DFT results

At the PET-OMat-S (machine-learned potential) level, Sc3IrRhPb in P4mm shows a volume of 19.6 Å³ per atom.

At the DFT-PBEsol level, FeZn₂ in I4/mmm (spins parallel) shows a volume of 12.7 Å³ per atom.

At the DFT-PBEsol level, α-TiCr₂ (at 12 GPa) shows a volume of 12.3 Å³ per atom. As measured, TiCr2 (P63/mmc) at ambient pressure has a volume of 14.05 Å³/atom (diffraction).

According to DFT (r2SCAN), MgScAg₂ in P4/mmm has a volume of 19.1 Å³ per atom.